Computed values

TaPbS2 (space group P6_3/mmc) by PBE (remark: doubtful) => DOS near E_F (about ±0.4 eV) 0.328 states/eV per atom
WMoSe2S2 (space group P-6m2), superlattice, 2/2 stacking by HSE03 => calculated energy gap 0.9 eV; vs measured: WMoSe2S2 (alloy, P63/mmc): optical gap = 1.74 eV (nanostructure, UV-Vis absorbance)
TaWSiGe (space group Pmm2), superlattice, 2/2 stacking by PW91 => average volume per atom 16 Å3/atom
TiPtSiGe (space group P2_1), superlattice, 2/2 stacking by PET-OMAD-S (machine-learned potential) => VRH shear modulus G 46.61 GPa, Hill Young's modulus E_H 126.3 GPa, Hill-averaged Poisson ratio 0.355, longitudinal wave velocity of the polycrystalline aggregate 4.775 km/s, polycrystalline transverse sound velocity 2.263 km/s, elastic Debye temperature θ_D 302.9 K
HfTiO4 (space group P21212) by r²SCAN => calculated energy gap 3.3 eV; vs measured: HfTiO4 (orthorhombic, Pbcn): optical gap = 3.42 eV (film, as deposited, indirect allowed transition, XPS Hf:Ti 0.48:0.52, optical absorption)
ZrMoN2 (space group P-6m2) by PET-MAD-S 1.6 (machine-learned potential) => average volume per atom 11 Å3/atom
WS2 (tungsten disulphide), 2D sheet, two monolayers in the same orientation, sulfur above sulfur by PBE+D3(BJ) => length of lattice vector a 3.157 angstrom, avg. NN distance r_NN 2.409 angstrom, vertical height h between the lowest and highest atoms 9.823 angstrom, center-to-center interlayer distance 6.671 angstrom
Janus SnSSe by PET-MAD-S 1.6+D3(BJ) (machine-learned potential) => compression modulus 38 GPa
WMoCo3Ni3 (space group P3m1), 2 + 2 superlattice by MACE-MPA-0 (machine-learned potential) => VRH shear modulus G 108.7 GPa, Hill Young's modulus E_H 282.6 GPa
In2SeS, 2D sheet by r2SCAN+D3(BJ) (remark: doubtful) => IP 6.6 eV
SiSSe, 2D sheet by HSE06@PBE (remark: doubtful) => IP 6.3 eV
Co2Zn2O2TeSe (space group P3m1), superlattice, 2/2 stacking by PBEsol => calculated energy gap 0.0 eV
Ag (space group C2/m) by PBEsol => DOS near E_F (about ±0.4 eV) 0.262 states/eV per atom
Sr2ZrSnO6 (space group P4/mmm) by HSE06@PBE => calculated energy gap 5.1 eV
CoPdNi2Ge2Si2 (space group Pmm2), 1 + 1 superlattice by r²SCAN => calculated energy gap 0.0 eV
In2AlAs2Sb (space group Imm2) by PBE => formation energy per atom -0.2 eV atom⁻¹